Computed values

Rb2PbHfTe4 (P2/m) by r2SCAN+rVV10 => calculated minimum direct band gap with spin-orbit coupling 0.55 eV
Cs6PoCl4 (Cmcm, orthorhombic) by r2SCAN+rVV10 => calculated minimum direct band gap with spin-orbit coupling 1.53 eV
Bi2Au5F21 (P-1, triclinic) by r²SCAN => calculated minimum direct band gap with spin-orbit coupling 1.96 eV
PbAl2Si2O8 (C2/c) by r²SCAN => calculated minimum direct band gap with spin-orbit coupling 4.42 eV
KCaAlTe3 (Cmcm, orthorhombic) by r2SCAN+rVV10 => calculated minimum direct band gap with spin-orbit coupling 1.50 eV
C24H18Cu2I2N4O3 (C2, monoclinic) by r2SCAN+rVV10 => calculated minimum direct band gap with spin-orbit coupling 1.40 eV
C12H9I2N3Pb (Cc, monoclinic) by r2SCAN+rVV10 => calculated minimum direct band gap with spin-orbit coupling 1.88 eV
Hf3N4 (hafnium(IV) nitride) (R-3m, rhombohedral) by r²SCAN => calculated minimum direct band gap with spin-orbit coupling 1.82 eV; vs measured: Hf3N4 (I-43d): band gap 2.05 eV (soft X-ray absorption and emission spectroscopy)
Mg2ZnTeO6 (R3, rhombohedral) by r²SCAN => calculated minimum direct band gap with spin-orbit coupling 3.13 eV
MgGa2TeSe3 (P1, triclinic) by r2SCAN+rVV10 => calculated minimum direct band gap with spin-orbit coupling 2.10 eV
RhAsTe (Pca21, orthorhombic) by r²SCAN => calculated minimum direct band gap with spin-orbit coupling 0.99 eV
KTl2AgF8 (Pmmm, orthorhombic) by r²SCAN => calculated minimum direct band gap with spin-orbit coupling 0.33 eV
TlZnInI4 (P21/m, monoclinic) by r2SCAN+rVV10 => calculated minimum direct band gap with spin-orbit coupling 2.49 eV
PtSe2O5 (C2/c) by r2SCAN+rVV10 => calculated minimum direct band gap with spin-orbit coupling 1.13 eV
C7H14BiNO2S2 (P21, monoclinic) by r2SCAN+rVV10 => calculated minimum direct band gap with spin-orbit coupling 2.83 eV
BaSrTaN3 (C2/c, monoclinic) by r²SCAN => calculated minimum direct band gap with spin-orbit coupling 1.64 eV
Na2BeSnCl6 (R3) by r2SCAN+rVV10 => calculated minimum direct band gap with spin-orbit coupling 4.36 eV
Mg2AuAlSe4 (I-42m) by r2SCAN+rVV10 => calculated minimum direct band gap with spin-orbit coupling 1.69 eV
CdICl2 (P-1, triclinic) by r2SCAN+rVV10 => calculated minimum direct band gap with spin-orbit coupling 0.73 eV
C12H12O3SeW (P-1, triclinic) by r2SCAN+rVV10 => calculated minimum direct band gap with spin-orbit coupling 2.23 eV
Ba2GaSbO (P21/m) by r2SCAN+rVV10 => calculated minimum direct band gap with spin-orbit coupling 0.51 eV
Ba2AcSbO6 (R-3, rhombohedral) by r²SCAN => calculated minimum direct band gap with spin-orbit coupling 4.76 eV
C26H30I6N4S2 (P-1) by r2SCAN+rVV10 => calculated minimum direct band gap with spin-orbit coupling 1.82 eV
Ca3SnI8 (R-3m) by r2SCAN+rVV10 => calculated minimum direct band gap with spin-orbit coupling 2.25 eV
Na2Sr2TeO6 (C2/m, monoclinic) by r²SCAN => calculated minimum direct band gap with spin-orbit coupling 2.90 eV
Sn2P2S6 (tin hypothiodiphosphate) (R-3, rhombohedral) by r2SCAN+rVV10 => calculated minimum direct band gap with spin-orbit coupling 1.91 eV
Ga2ZrI4Br2 (C2/m, monoclinic) by r2SCAN+rVV10 => calculated minimum direct band gap with spin-orbit coupling 1.90 eV
CsTlAg2Cl4 (I222) by r2SCAN+rVV10 => calculated minimum direct band gap with spin-orbit coupling 2.87 eV
Tl2BiGaO4 (Pmn21, orthorhombic) by r2SCAN+rVV10 => calculated minimum direct band gap with spin-orbit coupling 1.82 eV
KTeOF3 (P21, monoclinic) by r²SCAN => calculated minimum direct band gap with spin-orbit coupling 4.96 eV
Cs3CdI5 (Pnma, orthorhombic) by r2SCAN+rVV10 => calculated minimum direct band gap with spin-orbit coupling 3.13 eV
KTlTeF6 (P-31c) by r²SCAN => calculated minimum direct band gap with spin-orbit coupling 3.60 eV